Computed values

With PBE, we obtain for LaTiAl2O6 (space group I-42m) a volume per atom of 10.3 A^3/atom.
With PET-OMat-S+D3(BJ) (machine-learned potential), we obtain for La2 O5 Ti1 (space group Pnma) (+2.4% uniaxial strain along [100]) a ΔE vs. the undeformed cell of 3.069 meV/atom and an axial stress under uniaxial loading (tensile positive) of 2.708 GPa.
With PET-MAD-S 1.6+D3(BJ) (machine-learned potential), we obtain for SiH (space group P-3m1) (-2% biaxial strain in the (0001) plane) a volume per atom of 16.4 A^3/atom. Experiment gives unstrained SiH (P-3m1) a volume of 17.15 Å³/atom (diffraction).
Calculations on a two-dimensional crystal of Cr1 O6 W1 (+1% biaxial strain in its plane) with PBE yield a ΔE vs. the undeformed cell of 0.635 meV/atom and a mean in-plane stress (σxx + σyy)/2 (negative in compression) of 0.945 N/m.
With LDA, we obtain for HfZrN2 (space group Fdd2) a mean density of states in a window of roughly ±0.4 eV centred on EF of 0.256 states/eV per atom.
Calculations on Ge1 O8 Sn1 Ti2 (space group Cmm2) (on the lattice of Hf2SnGeO8) with PBEsol yield a lowest optical phonon frequency at Γ (imaginary shown as negative) of -139.6 1/cm, an average high-frequency dielectric constant of 6.511 and a zero-frequency electronic refractive index (directional average) of 2.552.
With PBE, we obtain for Nb1 Si6 Ta2 (space group C222) a volume per atom of 14.7 A^3/atom.
With HSE06+D3(BJ), we obtain for Mg2 S3 Se1 Zn2 (space group P3m1) a computed Eg (direct) of 3.237 eV.
With SevenNet-0 (machine-learned potential), we obtain for Al2 Cu9 Ru1 (space group P-3m1) (at 2.5 GPa) a volume per atom of 12.3 A^3/atom.
With r2SCAN+rVV10, we obtain for ordered Ga₀.₅Al₀.₅Sb (space group Cm) (+1.6% uniaxial strain along [001], other dimensions held) an effective mass of electrons of 0.11 m_e.
Calculations on ordered Na₀.₅Li₂.₅Bi (space group P3m1) with PBEsol yield a hole eff. mass (directional harmonic avg.) of 0.202 m_e, a VRH shear modulus G of 18.25 GPa, a modulus of elasticity (Hill average) of 43.88 GPa, an elastic stiffness c11 of 59.15 GPa and an elastic stiffness c12 of 14.08 GPa.
With rVV10, we obtain for ordered PbS₀.₅Se₀.₅ (space group Pmmn) (at 1.5 GPa) a volume per atom of 28.1 A^3/atom.